According to DFT-PBEsol, cubic Sc2O3 in Ia-3, cubic has a calculated band gap of 3.83 eV. When it is measured, the band gap is 6.3 eV (bixbyite).
According to DFT-PBE, an atomically thin sheet of HfSnSe2Te2 has a ΔE_f of -0.63 eV atom⁻¹.
According to PET-OMAD-S (machine-learned potential), ZnSe in P6_3mc, hexagonal (using the ZnS cell parameters) has an isotropic shear modulus μ (Hill approximation) of 24.44 GPa, a Hill-averaged Young's modulus of 68.75 GPa, an elastic tensor component C11 of 155.7 GPa, an elastic tensor component C12 of 112.9 GPa, an elastic tensor component C13 of 94.03 GPa and an elastic tensor component C33 of 188.9 GPa. In experiments on unstrained ZnSe (F-43m), the shear modulus is 29.1 GPa. In experiments on unstrained ZnSe (cubic, F-43m), the Young's modulus is 67.2 GPa.
According to PET-OMat-S (machine-learned potential), Cd2Zn2SeSTe2 in P3m1, trigonal has a lowest zone-center optical phonon frequency (negative if imaginary) of 27.16 cm^-1.
At the PBE+D3(BJ) level, ScNbS4 in P2/m, monoclinic (ε_biax = +2.25% in the (100) plane, all other strains zero) shows a calculated band gap of 0.00 eV.
According to DFT-PBE, GeSi5C6 in P3m1 (on the lattice of PbSi5C6) has a calculated band gap of 1.79 eV.
According to DFT-PBEsol, MnFePt6 in Fm-3m, cubic has an average volume per atom of 14.5 Å^3/atom.
According to DFT-PBEsol, LiInO2 in I4_1/amd, tetragonal has an a of 4.339 Å, a c of 9.269 Å, a crystallographic density D_x of 5.852 g cm⁻³, a mean nearest-neighbour distance of 2.174 Å, a shortest O–neighbor distance in the first coordination shell of 2.174 Å and a largest O–ligand distance in the first coordination shell of 2.179 Å. Experimentally, it has a = 4.316, c = 9.347 Å (tetragonal, α-LiFeO2 type, X-ray diffraction).